Calculated properties

crystal; space group; system; functional; calculated electronic band gap [eV]; experiment
orthorhombic Na₅LiS₆; Amm2, #38; -0.75% biaxial strain in the (001) plane; HSE06@PBE; 1.7; -
c-BP; -; -; GW (G0W0 from PBE); 1.9; band gap = 2.1 eV